Computed values

[DFT (r2SCAN)] AsCoPd in No. 189: atomic volume = 13.4 Å^3/atom
[DFT (r2SCAN)] Ge3Sc4SnV4 in No. 38: atomic volume = 17.8 Å^3/atom
[r2SCAN+rVV10] O4SiSn2 in No. 5: atomic volume = 15.9 Å^3/atom
[r2SCAN+rVV10] CoC in P63/mmc: atomic volume = 7.9 Å^3/atom
[DFT-PBEsol] CoPd2Te2 in No. 5: atomic volume = 19.3 Å^3/atom
[DFT (r2SCAN)] Cu2O3Si in No. 4: atomic volume = 13.1 Å^3/atom
[DFT (r2SCAN)] SnZn2Zr2 in No. 141: atomic volume = 19.3 Å^3/atom
[r2SCAN+rVV10] NiZrSe5 in P21/m: atomic volume = 22.4 Å^3/atom
[optB86b-vdW] BiNaO2 in No. 43: atomic volume = 15.2 Å^3/atom [experiment: BiNaO2 (C2/c): volume 15.60 Å³/atom (diffraction)]
[r2SCAN+rVV10] Fe2PdS4 in No. 91: atomic volume = 17.2 Å^3/atom
[r2SCAN+rVV10] O4Se2W3 in No. 176: atomic volume = 15.4 Å^3/atom
[DFT (r2SCAN)] Ru2SrTe5 in No. 15: atomic volume = 27.5 Å^3/atom
[DFT (r2SCAN)] CsSi in No. 142: atomic volume = 37.8 Å^3/atom [experiment: CsSi (P-43n): volume 38.53 Å³/atom (293 K, diffraction)]
[r2SCAN+rVV10] CdTe in No. 181: atomic volume = 30.8 Å^3/atom [experiment: CdTe (F-43m): volume 34.01 Å³/atom (diffraction)]
[DFT (r2SCAN)] GeO6Ru2 in No. 13: atomic volume = 10.2 Å^3/atom
[DFT (r2SCAN)] N5SrVZr2 in No. 4: atomic volume = 12.9 Å^3/atom